Calculated properties

DFT (PBE) predicts that BaHfNbO6Sr (F-43m) has a density of 6.957 g/cm^3, a ⟨d_NN⟩ of 2.222 angstrom, a unit-cell parameter a of 8.270 angstrom and a mean bond length between the Nb site and its 6 nearest neighbours of 2.040 angstrom. DFT (PBEsol) gives Al2Bi3O9Ti (P4/mmm) a density of 8.658 g/cm^3, a ⟨d_NN⟩ of 2.040 angstrom, a unit-cell parameter a of 3.825 angstrom, a lattice parameter c of 11.44 angstrom and a mean bond length between the Bi site and its 12 nearest neighbours of 2.704 angstrom. DFT (PBEsol) gives HfN4Si2 (P21/m) a density of 5.642 g/cm^3, a ⟨d_NN⟩ of 1.780 angstrom, a unit-cell parameter a of 7.837 angstrom, a unit-cell edge length b of 3.051 angstrom, a lattice parameter c of 7.897 angstrom and an angle between the a and c axes of the conventional cell of 115.0 deg. DFT (PBE) predicts that O5TaW (Pmma) has a density of 8.303 g/cm^3, a ⟨d_NN⟩ of 1.923 angstrom, a unit-cell parameter a of 7.512 angstrom, a unit-cell edge length b of 3.852 angstrom, a lattice parameter c of 6.148 angstrom and a mean bond length between the Ta site and its 6 nearest neighbours of 1.992 angstrom. rVV10 predicts that B5N6Sc (P-6m2) has a density of 2.481 g/cm^3, a ⟨d_NN⟩ of 1.596 angstrom, a unit-cell parameter a of 2.765 angstrom, a lattice parameter c of 18.51 angstrom and a mean bond length between the Sc site and its 3 nearest neighbours of 1.596 angstrom. DFT (PBEsol) predicts that BiNi (Fm-3m) has a density of 11.52 g/cm^3, a ⟨d_NN⟩ of 2.682 angstrom, a unit-cell parameter a of 5.364 angstrom and a mean bond length between the Ni site and its 6 nearest neighbours of 2.682 angstrom. DFT (PBE) predicts that beta-GaN (+0.75% biaxial strain in the (001) plane) has a density of 5.868 g/cm^3, a ⟨d_NN⟩ of 1.974 angstrom, a minimum first-shell distance around N of 1.974 angstrom, a longest N–neighbour distance in the first coordination sphere of 1.974 angstrom and a strain perpendicular to the (001) plane of -0.783 %. Experiment gives unstrained GaN (zincblende, F-43m) a density of 6.095 g/cm³. DFT (PBEsol) gives BaPb2P2 (P-3m1) a density of 6.812 g/cm^3, a ⟨d_NN⟩ of 2.863 angstrom, a unit-cell parameter a of 4.190 angstrom, a lattice parameter c of 9.838 angstrom and a mean bond length between the Pb site and its 4 nearest neighbours of 3.058 angstrom. DFT (PBE) gives N2NiTa (P-6m2) a density of 10.81 g/cm^3, a ⟨d_NN⟩ of 2.162 angstrom, a unit-cell parameter a of 2.966 angstrom, a lattice parameter c of 5.395 angstrom and a mean bond length between the Ni site and its 6 nearest neighbours of 2.218 angstrom. DFT (PBE) predicts that CoRuSi6V (P3m1) has a density of 4.870 g/cm^3, a ⟨d_NN⟩ of 2.372 angstrom, a unit-cell parameter a of 3.681 angstrom, a lattice parameter c of 11.03 angstrom and a mean bond length between the V site and its 8 nearest neighbours of 2.572 angstrom. DFT (PBE) predicts that As4Mo3Ta (P-6m2) has a density of 9.565 g/cm^3 and a ⟨d_NN⟩ of 2.575 angstrom. DFT (r2SCAN) gives CoO6RuV2 (R3) (remark: doubtful) a density of 5.979 g/cm^3, a ⟨d_NN⟩ of 1.934 angstrom, a unit-cell parameter a of 4.930 angstrom, a lattice parameter c of 14.17 angstrom and a mean bond length between the Co site and its 6 nearest neighbours of 2.048 angstrom. r²SCAN+D3(BJ) gives AlB3P4 (C2/m) a density of 2.335 g/cm^3, a ⟨d_NN⟩ of 1.916 angstrom, a unit-cell parameter a of 29.04 angstrom, a unit-cell edge length b of 3.186 angstrom, a lattice parameter c of 5.709 angstrom and an angle between the a and c axes of the conventional cell of 99.07 deg. rVV10 gives B3InP4 (Amm2) a density of 2.857 g/cm^3, a ⟨d_NN⟩ of 1.974 angstrom, a unit-cell parameter a of 3.406 angstrom, a unit-cell edge length b of 14.81 angstrom, a lattice parameter c of 12.50 angstrom and a mean bond length between the In site and its 3 nearest neighbours of 2.263 angstrom. DFT (PBE) predicts that Ag4AlGa3O8 (P-3m1) has a density of 6.756 g/cm^3, a ⟨d_NN⟩ of 2.033 angstrom, a unit-cell parameter a of 3.007 angstrom, a lattice parameter c of 24.97 angstrom and a mean bond length between the Ag site and its 2 nearest neighbours of 2.119 angstrom. PBE+D3(BJ) gives rock-salt GeC (Fm-3m) a density of 6.865 g/cm^3, a ⟨d_NN⟩ of 2.171 angstrom, a unit-cell parameter a of 4.343 angstrom and a shortest interatomic distance involving Ge of 2.171 angstrom. DFT (PBE) predicts that O5SbTa (Amm2) has a density of 6.432 g/cm^3 and a ⟨d_NN⟩ of 1.939 angstrom. DFT (PBE) predicts that Mn2Rh2SbIn3 (Pm) has a density of 8.851 g/cm^3, a ⟨d_NN⟩ of 2.734 angstrom, a unit-cell parameter a of 5.545 angstrom, a unit-cell edge length b of 4.460 angstrom, a lattice parameter c of 11.87 angstrom and an angle between the a and c axes of the conventional cell of 91.99 deg. DFT (PBE) predicts that BN4Sc3 (Amm2) has a density of 3.712 g/cm^3, a ⟨d_NN⟩ of 1.874 angstrom, a unit-cell parameter a of 4.537 angstrom, a unit-cell edge length b of 6.268 angstrom, a lattice parameter c of 6.346 angstrom and a mean bond length between the B site and its 4 nearest neighbours of 1.921 angstrom. DFT (PBEsol) predicts that CO2 (Fddd) has a density of 2.995 g/cm^3, a ⟨d_NN⟩ of 1.373 angstrom, a unit-cell parameter a of 3.913 angstrom, a unit-cell edge length b of 8.109 angstrom, a lattice parameter c of 12.30 angstrom and a mean bond length between the C site and its 4 nearest neighbours of 1.381 angstrom. Measurements on CO2 (solid, Pa-3) find a density of 1.56 g/cm³ (solid). DFT (PBEsol) predicts that CoMoO6Sr2 (Fm-3m) has a density of 5.902 g/cm^3, a ⟨d_NN⟩ of 2.094 angstrom, a unit-cell parameter a of 7.827 angstrom and a mean bond length between the Co site and its 6 nearest neighbours of 1.999 angstrom. DFT (PBEsol) gives anti-Ruddlesden–Popper As2Ba4O (I4/mmm) a density of 5.222 g/cm^3, a ⟨d_NN⟩ of 2.889 angstrom, a unit-cell parameter a of 5.152 angstrom, a lattice parameter c of 17.13 angstrom and a mean bond length between the Ba site and its 2 nearest neighbours of 2.850 angstrom. As measured, it has a = 5.125 Å. DFT (PBEsol) gives BInSb2 (P-4m2) a density of 6.029 g/cm^3, a ⟨d_NN⟩ of 2.466 angstrom, a unit-cell parameter a of 4.059 angstrom, a lattice parameter c of 6.169 angstrom and a mean bond length between the Sb site and its 2 nearest neighbours of 2.369 angstrom. DFT (PBE) gives Mn (Im-3m) (remark: not the ground state) a density of 8.288 g/cm^3, a ⟨d_NN⟩ of 2.427 angstrom, a unit-cell parameter a of 2.803 angstrom and a mean bond length between the Mn site and its 8 nearest neighbours of 2.427 angstrom. Measurements on Mn (cubic) find a density of 7.3 g/cm³.